| Formula | Space group | Case | Method | Remark | Result | measured |
|---|---|---|---|---|---|---|
| Tl2SnAs2O6 | P-3m1 | (0001) surface | the study of adsorption in HSE06+D4 (starting from r²SCAN+rVV10's structures) | - | adsorption energy E_ads of CO calculated using HSE06 with the D4 dispersion correction -0.17 eV | - |
| monoclinic Na2ZnO2 | P21/c | - | G0W0 with spin-orbit coupling | - | calculated band gap Eg 4.0 eV | - |
| (01-18)-oriented rhombohedral LaBO3 surface | R-3c | - | r²SCAN+rVV10 | a learned potential puts a cut that couldn't be used 0.29 J/m² lower | ionization potential (semilocal DFT) 5.11 eV; depth of the conduction band minimum below the vacuum level in semilocal DFT -0.03 eV | - |
| orthorhombic Y2Si3 | Amm2 | - | r²SCAN+rVV10 | - | volume per atom 20 Å³/atom | - |
| monoclinic MoIrPt2 | C2/m | - | DFT-r2SCAN | - | volume per atom 15 Å³/atom | - |
| HfTi4N4 | I4/m | (310) surface | DFT-r2SCAN | - | surface energy σ 1.6 J m⁻² | - |
| NbReSi2 | Pbam | - | DFT-r2SCAN | - | density 9.45 g/cm³; energy above the lowest-energy combination of other phases 110 meV atom⁻¹; cohesion energy 6.26 eV per atom; electronic density of states at the Fermi level N(EF) 0.52 per eV per atom | - |
| hexagonal NaNd3SiS7 | P63 | - | DFT-r2SCAN | - | shear modulus G 37 GPa; Young's modulus 95 GPa | - |
| monoclinic MgHgSi2O6 | C2/c | - | DFT-r2SCAN | - | compression modulus 102 GPa | - |
| orthorhombic Fe3NiAl4 | Pmma | - | DFT-r2SCAN | - | largest atom-resolved magnetic moment 2.11 Bohr magnetons; magnetization 0.00 T; absolute spin polarisation at the Fermi level 0.00 %; lowest energy among non-FM spin configurations, referenced to FM -34 meV per magnetic atom | - |
| trigonal Ni8Cu6Zn | P-3m1 | - | DFT-r2SCAN | - | compression modulus 187 GPa | - |
| PdGa2 | Im-3m | neutral Pd vacancy | DFT-r2SCAN | - | M_tot(with vacancy) − M_tot(pristine) 0.00 Bohr magnetons | - |
| orthorhombic ZnGaSbTe | Pmm2 | without spin polarization | r²SCAN+rVV10 | - | volume per atom 28 Å³/atom | - |
| tetragonal Ta3Ru2Hg2 | I4/mmm | - | DFT-r2SCAN | - | ΔEf -0.1 eV per atom | - |
| tetragonal La3Ni2B2N3 | I4/mmm | - | r²SCAN+rVV10 | - | net magnetization 0.0 μB per atom | - |
| tetragonal W3Ge | P4/mmm | - | DFT-r2SCAN | - | net magnetization 0.0 μB per atom | - |
| (11-21)-oriented trigonal Ga5AlSb5As surface | P3m1 | - | r²SCAN+rVV10 | may be polar | surface energy σ 0.8 J m⁻² | - |
| orthorhombic Mg4(CN2)N2 | Pnma | - | DFT-HSE06 | - | calculated direct band gap 3.28 eV; density 2.74 g/cm³; energy above the lowest-energy combination of other phases 77 meV atom⁻¹ | - |
| trigonal SrCa2N2 | P-3m1 | - | DFT-r2SCAN | - | net magnetization 0.0 μB per atom | - |
| rhombohedral InPa3O8 | R-3m | - | r²SCAN+rVV10 | - | volume per atom 15 Å³/atom | - |
| BaO | P-6m2 | - | DFT-r2SCAN | - | density 6.20 g/cm³; energy above the lowest-energy combination of other phases 116 meV atom⁻¹; cohesion energy 5.08 eV per atom | BaO (Fm-3m): cohesive energy = 5.15 eV per atom (from formation heats); BaO (cubic, Fm-3m): density = 5.992 g/cm³ (single crystal, 298 K) |
| rhombohedral Ca3Ga2As2S2 | R-3m | - | r²SCANh | - | calculated direct band gap 1.63 eV; calculated band gap with SOC 1.45 eV; density 3.81 g/cm³; energy above the lowest-energy combination of other phases 2 meV atom⁻¹ | - |
| (114)-oriented tetragonal CaHgMo2O8 surface | I-4 | - | DFT-r2SCAN | - | surface energy σ 0.6 J m⁻² | - |
| orthorhombic CsMgH3 | Pmmn | - | DFT-HSE06 | - | calculated band gap Eg 4.0 eV | - |
| orthorhombic CdZnS2 | Pna21 | - | DFT-r2SCAN | - | calculated direct band gap 2.04 eV | - |
| hexagonal PtPb | P63/mmc | - | DFT (LDA) | - | ΔEf -0.2 eV per atom | formation enthalpy = -69 kJ/mol (give or take 0.034, by direct synthesis calorimetry) |
| CsCl-type CsI | Pm-3m | - | r²SCAN+rVV10 | - | density 4.62 g/cm³; cohesion energy 2.92 eV per atom | density = 4.51 g/cm³ (298 K, unactivated), cohesive energy = 2.7 eV per atom (from formation heats) |
| orthorhombic W2MoTe6 | Cmcm | - | optB86b-vdW | - | calculated band gap Eg 0.8 eV | - |
| rock-salt HfN | Fm-3m | (110) surface, slab: large | the study of adsorption in BEEF-vdW (on RPBE's structures) | - | BEEF-vdW ensemble spread of the H* binding energy 0.11 eV; BEEF-vdW ensemble spread of the N* binding energy 0.40 eV; Bayesian error estimate (BEEF-vdW) for the difference in hydrogen and nitrogen adsorption energies 0.32 eV | - |
| rhombohedral Mg3Sc6Zr2Te14Se2 | R3m | - | r²SCAN+rVV10 | - | volume per atom 31 Å³/atom | - |
| orthorhombic NiPb3 | Pnma | - | DFT-r2SCAN | - | ΔEf 0.1 eV per atom | - |
| La5Ge3 | P63/mcm | - | r²SCAN+rVV10 | - | density 6.27 g/cm³; energy above the lowest-energy combination of other phases 38 meV atom⁻¹; cohesion energy 4.98 eV per atom; electronic density of states at the Fermi level N(EF) 0.68 per eV per atom | - |